Calculated properties

formula  space group  method  result  measured
CsAg2PS4  I222  r2SCAN+rVV10 shifted to the HSE06 gap  static refractive index n(0) 2.24; optical dielectric constant 5.02; refractive index at 589 nm 2.34; optical anisotropy Δn in the long-wavelength limit 0.099; birefringence (λ = 589 nm) 0.104; photon energy at which the direct absorption coefficient reaches 1 μm⁻¹ 3.48 eV  -
BaAgCdCl6  C2  r2SCAN+rVV10 shifted to the HSE06 gap  static refractive index n(0) 1.90; optical dielectric constant 3.59; refractive index at 589 nm 1.93; optical anisotropy Δn in the long-wavelength limit 0.230; birefringence (λ = 589 nm) 0.376; photon energy at which the direct absorption coefficient reaches 1 μm⁻¹ 1.70 eV  -
BaCu2SnSe3S  P1  r2SCAN+rVV10 shifted to the HSE06 gap  static refractive index n(0) 2.68; optical dielectric constant 7.16; refractive index at 589 nm 3.18; optical anisotropy Δn in the long-wavelength limit 0.438; birefringence (λ = 589 nm) 0.816; photon energy at which the direct absorption coefficient reaches 1 μm⁻¹ 1.79 eV  -
Ag2NiSnF8  P2/m  r2SCAN+U shifted to the HSE06 gap  static refractive index n(0) 1.57; optical dielectric constant 2.45; refractive index at 589 nm 1.59; optical anisotropy Δn in the long-wavelength limit 0.042; birefringence (λ = 589 nm) 0.047; Abbe number (νd) 35  -
NaV2O4  Pmmn  r2SCAN+U shifted to the HSE06 gap  static refractive index n(0) 2.39; optical dielectric constant 5.73; refractive index at 589 nm 2.05; optical anisotropy Δn in the long-wavelength limit 0.939; birefringence (λ = 589 nm) 0.705; photon energy at which the direct absorption coefficient reaches 1 μm⁻¹ 1.50 eV  -
Nd4Si2O7Se3  I41/amd  r2SCAN shifted to the HSE06 gap  static refractive index n(0) 2.27; optical dielectric constant 5.17; refractive index at 589 nm 2.38; optical anisotropy Δn in the long-wavelength limit 0.012; birefringence (λ = 589 nm) 0.012; Abbe number (νd) 16  -
C10H12Cl2N2Si  C2/c  r2SCAN+rVV10 shifted to the HSE06 gap  static refractive index n(0) 1.76; optical dielectric constant 3.09; refractive index at 589 nm 1.80; optical anisotropy Δn in the long-wavelength limit 0.217; birefringence (λ = 589 nm) 0.238; Abbe number (νd) 28  -
SrMgSi2O6  C2/c  r2SCAN shifted to the HSE06 gap  static refractive index n(0) 1.59; optical dielectric constant 2.52; refractive index at 589 nm 1.60; optical anisotropy Δn in the long-wavelength limit 0.030; birefringence (λ = 589 nm) 0.031; Abbe number (νd) 71  -
IrSbTe  P213  r2SCAN shifted to the HSE06 gap  static refractive index n(0) 4.05; optical dielectric constant 16.4; refractive index at 589 nm 5.02; photon energy at which the direct absorption coefficient reaches 1 μm⁻¹ 1.63 eV; computed absorption onset energy minus bandgap 0.37 eV; photon energy at which the direct absorption coefficient reaches 10 μm⁻¹ 2.00 eV  -
K5EuTaP4  Cc  r2SCAN+rVV10 shifted to the HSE06 gap  static refractive index n(0) 2.31; optical dielectric constant 5.32; refractive index at 589 nm 2.40; optical anisotropy Δn in the long-wavelength limit 0.118; birefringence (λ = 589 nm) 0.194; photon energy at which the direct absorption coefficient reaches 1 μm⁻¹ 1.84 eV  -
Na2ReCl6  R-3  r2SCAN+rVV10 shifted to the HSE06 gap  static refractive index n(0) 1.85; optical dielectric constant 3.42; refractive index at 589 nm 1.90; optical anisotropy Δn in the long-wavelength limit 0.012; birefringence (λ = 589 nm) 0.015; Abbe number (νd) 19  -
SrPbCdO4  P2/m  r2SCAN shifted to the HSE06 gap  static refractive index n(0) 2.15; optical dielectric constant 4.63; refractive index at 589 nm 2.29; optical anisotropy Δn in the long-wavelength limit 0.022; birefringence (λ = 589 nm) 0.051; photon energy at which the direct absorption coefficient reaches 1 μm⁻¹ 2.50 eV  -
InTiNbO6  P-31c  r2SCAN shifted to the HSE06 gap  static refractive index n(0) 2.23; optical dielectric constant 4.96; refractive index at 589 nm 2.30; optical anisotropy Δn in the long-wavelength limit 0.162; birefringence (λ = 589 nm) 0.177; Abbe number (νd) 23  -
K2CuAuCl6  I4/mmm  r2SCAN+rVV10 shifted to the HSE06 gap  static refractive index n(0) 3.93; optical dielectric constant 15.4; optical anisotropy Δn in the long-wavelength limit 2.531; birefringence (λ = 589 nm) 1.590; photon energy at which the direct absorption coefficient reaches 1 μm⁻¹ 0.61 eV; computed absorption onset energy minus bandgap 0.11 eV  -
Ce(IO3)3  P21/c  r2SCAN shifted to the HSE06 gap  static refractive index n(0) 1.92; optical dielectric constant 3.70; refractive index at 589 nm 1.96; optical anisotropy Δn in the long-wavelength limit 0.090; birefringence (λ = 589 nm) 0.098; Abbe number (νd) 36  -
C4H4FN3O  P21/c  r2SCAN+rVV10 shifted to the HSE06 gap  static refractive index n(0) 1.77; optical dielectric constant 3.14; refractive index at 589 nm 1.82; optical anisotropy Δn in the long-wavelength limit 0.474; birefringence (λ = 589 nm) 0.518; Abbe number (νd) 22  -
Zn2MnSe3  Cc  r2SCAN shifted to the HSE06 gap  static refractive index n(0) 2.44; optical dielectric constant 5.95; refractive index at 589 nm 2.60; optical anisotropy Δn in the long-wavelength limit 0.012; birefringence (λ = 589 nm) 0.017; photon energy at which the direct absorption coefficient reaches 1 μm⁻¹ 2.73 eV  -
PuBr3-type neptunium(III) bromide  -  r2SCAN+rVV10 shifted to the HSE06 gap  static refractive index n(0) 2.07; optical dielectric constant 4.30; refractive index at 589 nm 2.15; optical anisotropy Δn in the long-wavelength limit 0.146; birefringence (λ = 589 nm) 0.191; Abbe number (νd) 18  -
Re2SeS3  P-1  r2SCAN+rVV10 shifted to the HSE06 gap  static refractive index n(0) 3.41; optical dielectric constant 11.6; refractive index at 589 nm 4.08; optical anisotropy Δn in the long-wavelength limit 0.849; birefringence (λ = 589 nm) 1.596; photon energy at which the direct absorption coefficient reaches 1 μm⁻¹ 1.69 eV  -
Ag2IBr  I-42d  r2SCAN+rVV10 shifted to the HSE06 gap  static refractive index n(0) 2.07; optical dielectric constant 4.29; refractive index at 589 nm 2.19; optical anisotropy Δn in the long-wavelength limit 0.012; birefringence (λ = 589 nm) 0.013; photon energy at which the direct absorption coefficient reaches 1 μm⁻¹ 2.45 eV  -
CsP5  Pmc21  r2SCAN+rVV10 shifted to the HSE06 gap  static refractive index n(0) 2.67; optical dielectric constant 7.12; refractive index at 589 nm 3.11; optical anisotropy Δn in the long-wavelength limit 0.284; birefringence (λ = 589 nm) 0.763; photon energy at which the direct absorption coefficient reaches 1 μm⁻¹ 2.13 eV  -
pseudowollastonite-type strontium metagermanate  -  r2SCAN shifted to the HSE06 gap  static refractive index n(0) 1.68; optical dielectric constant 2.83; refractive index at 589 nm 1.70; optical anisotropy Δn in the long-wavelength limit 0.075; birefringence (λ = 589 nm) 0.079; Abbe number (νd) 50  -
C2H6Br3InSe  Pnma  r2SCAN+rVV10 shifted to the HSE06 gap  static refractive index n(0) 1.85; optical dielectric constant 3.42; refractive index at 589 nm 1.90; optical anisotropy Δn in the long-wavelength limit 0.063; birefringence (λ = 589 nm) 0.058; Abbe number (νd) 23  -
Np2H2TeS  P-3m1  r2SCAN shifted to the HSE06 gap  static refractive index n(0) 2.96; optical dielectric constant 8.78; refractive index at 589 nm 2.98; optical anisotropy Δn in the long-wavelength limit 0.022; birefringence (λ = 589 nm) 0.763; photon energy at which the direct absorption coefficient reaches 1 μm⁻¹ 1.62 eV  -
Cr4OF11  P1  r2SCAN+U shifted to the HSE06 gap  static refractive index n(0) 1.75; optical dielectric constant 3.07; refractive index at 589 nm 1.83; optical anisotropy Δn in the long-wavelength limit 0.305; birefringence (λ = 589 nm) 0.428; photon energy at which the direct absorption coefficient reaches 1 μm⁻¹ 3.08 eV  -
C16H10F10KNO  P-1  r2SCAN+rVV10 shifted to the HSE06 gap  static refractive index n(0) 1.65; optical dielectric constant 2.71; refractive index at 589 nm 1.69; optical anisotropy Δn in the long-wavelength limit 0.306; birefringence (λ = 589 nm) 0.363; Abbe number (νd) 20  -
gamma-BIBO  -  r2SCAN shifted to the HSE06 gap+SOC  static refractive index n(0) 2.00; optical dielectric constant 3.99; refractive index at 589 nm 2.04; optical anisotropy Δn in the long-wavelength limit 0.060; birefringence (λ = 589 nm) 0.067; Abbe number (νd) 31  BiB3O6 (C2): refractive index 1.917 (single crystal, at 1064 nm, greatest principal value, 298 K); BiB3O6 (monoclinic, C2): electronic permittivity 2.9 (single crystal, along b, 300 K, polarized IR reflectivity)
Mn2ZrF8  C2/m  r2SCAN+U shifted to the HSE06 gap  static refractive index n(0) 1.53; optical dielectric constant 2.35; refractive index at 589 nm 1.55; optical anisotropy Δn in the long-wavelength limit 0.027; birefringence (λ = 589 nm) 0.029; Abbe number (νd) 65  -
FrH2  C2/m  r2SCAN+rVV10 shifted to the HSE06 gap  static refractive index n(0) 1.72; optical dielectric constant 2.97; refractive index at 589 nm 1.79; optical anisotropy Δn in the long-wavelength limit 0.046; birefringence (λ = 589 nm) 0.056; Abbe number (νd) 13  -
C7H4N3OTl  P21/c  r2SCAN+rVV10 shifted to the HSE06 gap  static refractive index n(0) 1.97; optical dielectric constant 3.89; refractive index at 589 nm 2.10; optical anisotropy Δn in the long-wavelength limit 0.365; birefringence (λ = 589 nm) 0.436; Abbe number (νd) 8.4  -
CsRbCO3  C2/c  r2SCAN shifted to the HSE06 gap  static refractive index n(0) 1.60; optical dielectric constant 2.55; refractive index at 589 nm 1.61; optical anisotropy Δn in the long-wavelength limit 0.096; birefringence (λ = 589 nm) 0.102; Abbe number (νd) 62  -
cubic trilithium bismuthide  Fm-3m  r2SCAN shifted to the HSE06 gap  static refractive index n(0) 3.31; optical dielectric constant 11.0; refractive index at 589 nm 4.25; photon energy at which the direct absorption coefficient reaches 1 μm⁻¹ 1.63 eV; computed absorption onset energy minus bandgap 0.83 eV; photon energy at which the direct absorption coefficient reaches 10 μm⁻¹ 2.29 eV  -